First-principles data

Within r²SCAN, Sr2NiGa5Si [#63] is found to have an energy relative to competing phases of 68 meV/atom and an electronic density of states at the Fermi level N(E_F) of 0.37 per eV per atom.
Ba3(BO3)2 (barium orthoborate) [#167] was studied in r²SCAN, where its density equals 4.98 g/cm3, its energy relative to competing phases equals 7 meV/atom and its E_coh equals 6.25 eV per atom.
Within r2SCAN+U, RuV2O5 [#7] is found to have a volume per atom of 10 Å³ per atom.
Sc7HfO4N4 [P4/mmm] was studied in r2SCAN, at 300 K with vibrations, where its phonon-corrected volume V at 300 K from the r2SCAN meta-GGA equals 11.29 Å³ per atom.
Within r2SCAN+rVV10, PO2 [#160] is found to have a formation enthalpy of -1.9 eV per atom.
Ti2TaVN6 [#12] was studied in r²SCAN, where its formation enthalpy equals -1.3 eV per atom.
Within r2SCANh, α-lithium alanate is found to have a volume per atom of 11 Å³ per atom. Experimentally, LiAlH4 (P21/c) has a volume of 11.47 Å³/atom (diffraction).
GeSb4Se4 [#166] was studied in r2SCAN+rVV10, where its G-modulus equals 18 GPa and its modulus of elasticity equals 45 GPa.
Ni2MoO6 [P1] was studied in r2SCAN+U, where its formation enthalpy equals -1.2 eV per atom.
Within r2SCAN+rVV10, LaBiSnS5 [Pbam] is found to have a net magnetic moment μ of 0.0 μ_B/atom.
BaTa3Zn5 [P2/c] was studied in r²SCAN, where its volume per atom equals 20 Å³ per atom.
HfTaMoSe6 [#6] was studied in r2SCAN+rVV10, where its density equals 7.55 g/cm3, its energy relative to competing phases equals 68 meV/atom, its E_coh equals 5.15 eV per atom and its electronic density of states at the Fermi level N(E_F) equals 0.13 per eV per atom.